Calculated properties

| Formula | Space group | Case | Method | Result | lab value |
|---|---|---|---|---|---|
| LaN2 | C2/c | - | r²SCAN | mass density 6.31 g/cm^3; signed distance to the hull of all other phases (positive above) -21 meV/atom; atomisation energy per atom 5.55 eV per atom; density of states at the Fermi energy 0.50 per eV per atom | - |
| Bi2AsS2 | C2/m | (20-1) surface | r²SCAN+rVV10 | semi-local DFT electron affinity (EA) 3.70 eV; semi-local DFT ionization potential (IP) 4.15 eV | - |
| Zr9O2N4 | P-3c1 | (11-23) surface plane | r²SCAN | E_surf 1.88 J m-2 | - |
| Co2FeB | Pnma | - | the RPA on formation and cohesion (on r²SCAN's orbitals) | atomisation energy per atom within the random phase approximation (RPA) 4.74 eV per atom | - |
| Sn2CdMgAs4 | I-4 | gallium on the tin site (GaSn) | the study of a defect (r²SCAN+rVV10, against HSE06's band edges) | defect formation energy E_f (EF at midgap, most favorable chemical potentials) 0.58 eV; E_form (lowest-energy defect site, midgap EF, growth conditions favouring the defect) 0.58 eV | - |
| Li3MnO3 | P42/mnm | - | r²SCAN | E_form -2.09 eV per atom | - |
| NbWB2 | Amm2 | (111) surface | r²SCAN | ΔE_CO* (r2SCAN) -1.92 eV | - |
| lithium gallate | Pna21 | (010) surface plane | DD-RSH-CAM, as a correction to r²SCAN+rVV10 | ionization energy (IE) calculated with the DD-RSH-CAM hybrid functional 9.31 eV; EA (DD-RSH-CAM) 2.13 eV | - |
| Hf2CBi | P63/mmc | - | r²SCAN | E_form -0.66 eV per atom | - |
| Ta11Ca8AsO38 | P2 | - | r²SCANh | computed bandgap 4.26 eV | - |
| SnGa2MgN4 | Pc | - | r²SCAN+rVV10 | shear modulus 85 GPa; E 219 GPa | - |
| Nb4In3CuBi8O28 | P1 | - | r²SCAN | volume per atom 14.2 Å³ per atom | - |
| IrThP | I41md | - | r²SCAN | magnetization M 0.00 μ_B/atom | - |
| TiBa2S4 | Pnma | - | r²SCAN+rVV10 | hydrogenic donor ionization energy ED 99.3 meV; donor Bohr radius 5.42 Å; static dielectric constant for point-charge screening 14.8 | - |
| AlSiP3 | Pnma | - | r²SCAN+rVV10 | volume per atom 17.6 Å³ per atom | volume 17.61 Å³/atom (diffraction) |
| c-zirconium(IV) nitride | - | calcium interstitial (Ca_i) | r²SCAN | ΔV on adding one Ca atom 189.2 Å^3; change in the cell's net magnetic moment due to a single calcium interstitial 0.00 Bohr magnetons | - |
| Ga4Au4Y3 | Immm | - | r²SCAN | magnetization M 0.00 μ_B/atom | - |
| NbBa2N3 | C2/c | - | r²SCAN+rVV10 | volume per atom 19.9 Å³ per atom | - |
| Sr4IrZn3 | Pm | - | r²SCAN | magnetization M 0.00 μ_B/atom | - |
| calcium magnesium nitride | P-3m1 | - | r²SCAN+rVV10 | bulk elastic modulus 113 GPa | - |
| aluminum telluride | R-3m | - | r²SCAN+D4 | E_form -0.42 eV per atom | Al2Te3 (phase not stated): formation enthalpy -319 kJ/mol, or -0.6612 eV/atom |
| W3Si4 | I4/mmm | - | r²SCAN+rVV10 | magnetization M 0.00 μ_B/atom | - |
| GaZnAgTe3 | Cm | - | r²SCAN | r2SCAN high-frequency relative permittivity 9.46 | - |
| Zn16Se15S | Cm | (010) surface | r²SCAN | E_surf 0.38 J m-2 | - |